Within PBEsol, LiAlSnS4 [I-4] is found to have a lowest zone-center optical phonon frequency (negative if imaginary) of 99.43 cm⁻¹.

Within EAM (force field), Mo3Ni2 intermetallic [C2/m] is found to have a lowest zone-center optical phonon frequency (negative if imaginary) of 94.16 cm⁻¹.

Cd3In [Pm-3m] was studied in HSE06, where its lowest zone-center optical phonon frequency (negative if imaginary) equals 60.43 cm⁻¹.

Within rVV10, TiMoS2Te2 [P3m1] ([11-20]–[0001] shear strain: +3%) is found to have a lowest zone-center optical phonon frequency (negative if imaginary) of 19.95 cm⁻¹.

CoSn2 intermetallic [Fm-3m] (-1% equibiaxial strain in (001)) was studied in HSE06, where its lowest zone-center optical phonon frequency (negative if imaginary) equals 146.3 cm⁻¹.

CuHgInTe3 [Cm] was studied in PET-OMAD-S (machine-learned potential), where its lowest zone-center optical phonon frequency (negative if imaginary) equals 25.01 cm⁻¹, its lattice thermal conductivity at 300 K, averaged over x, y and z equals 1.621 W/m-K and its average lattice thermal conductivity of the isotopically pure crystal at 300 K equals 1.626 W/m-K.

1T-TaS2 (+2.4% equibiaxial strain in (0001)) was studied in LDA, where its lowest zone-center optical phonon frequency (negative if imaginary) equals 220.9 cm⁻¹.

Within r2SCAN, Y2AuZn intermetallic [P4/mmm] is found to have a lowest zone-center optical phonon frequency (negative if imaginary) of 75.35 cm⁻¹.

CsTlCu2Br3Cl [P1] (+2.4% equibiaxial strain in (001)) was studied in PBEsol, where its lowest zone-center optical phonon frequency (negative if imaginary) equals 18.85 cm⁻¹, its average electronic part of the relative permittivity equals 3.747 and its long-wavelength refractive index n∞ averaged over polarisation directions equals 1.936.

potassium magnesium zirconium sulfide (K2MgZrS4) [P2/m] was studied in PBEsol, where its lowest zone-center optical phonon frequency (negative if imaginary) equals 73.86 cm⁻¹.

barium iridium oxide (Ba2IrO4) [I4/mmm] ([100]–[001] shear strain: +3.6%) was studied in PBEsol, where its lowest zone-center optical phonon frequency (negative if imaginary) equals 94.40 cm⁻¹.

α-KrF2 was studied in rVV10, where its lowest zone-center optical phonon frequency (negative if imaginary) equals 136.5 cm⁻¹.

Within rVV10, β-GaS [P6_3/mmc] is found to have a lowest zone-center optical phonon frequency (negative if imaginary) of 24.02 cm⁻¹, a lattice thermal conductivity at 300 K, averaged over x, y and z of 18.20 W/m-K, a phonon thermal conductivity κph in the plane normal to c at 300 K of 26.23 W/m-K and an average lattice thermal conductivity of the isotopically pure crystal at 300 K of 19.35 W/m-K. Experiment gives it a thermal conductivity of 10 W/(m K) (single crystal, in the basal plane, 295 K, steady-state heat flow).

Within HSE03, CaCu4In intermetallic [F-43m] (uniaxially strained by +1.5% along [001]) is found to have a lowest zone-center optical phonon frequency (negative if imaginary) of 95.32 cm⁻¹.

calcium ruthenium oxide (CaRu2O6) [P-31m] was studied in r2SCAN, where its lowest zone-center optical phonon frequency (negative if imaginary) equals 148.3 cm⁻¹.

Within HSEsol, Si3CGe2 [I-4m2] is found to have a lowest zone-center optical phonon frequency (negative if imaginary) of 94.47 cm⁻¹.